Computed values

Compound & Space group & measured & Method & Calculated band gap [eV] \\
\hline
Sc₃SnB & #221 & - & r2SCAN+rVV10 & 0.00 \\
1:2 ordered perovskite Ba₃MgTa₂O₉ & - & - & HSE & 4.87 \\
AuScS2 & R-3m & - & HSE & 2.15 \\
ordered Bi₂Te₂.₅S₀.₅ & #166 & - & HSE06+D3 & 0.48 \\
CaNb₂O₄ & #57 & - & r2SCANh & 2.07 \\
luzonite (Cu₃AsS₄) & - & band gap 1.2 eV & r2SCANh & 0.80 \\
Sr6BiAl(BO3)6 & R-3 & - & DD-RSH-CAM with spin-orbit coupling & 6.07 \\
AgAl₃As₂Se₂ & #115 & - & G0W0 with spin-orbit coupling & 2.38 \\